formula & symmetry & functional & V/N [Å3/atom] & observed \\
\hline
Y2C electride & R-3m & vdW-DF-cx & 22.5 & volume = 22.71 Å³/atom (diffraction) \\
cubic Y2O3 & Ia-3 & optB86b-vdW & 14.9 & volume = 15.07 Å³/atom (298 K, diffraction) \\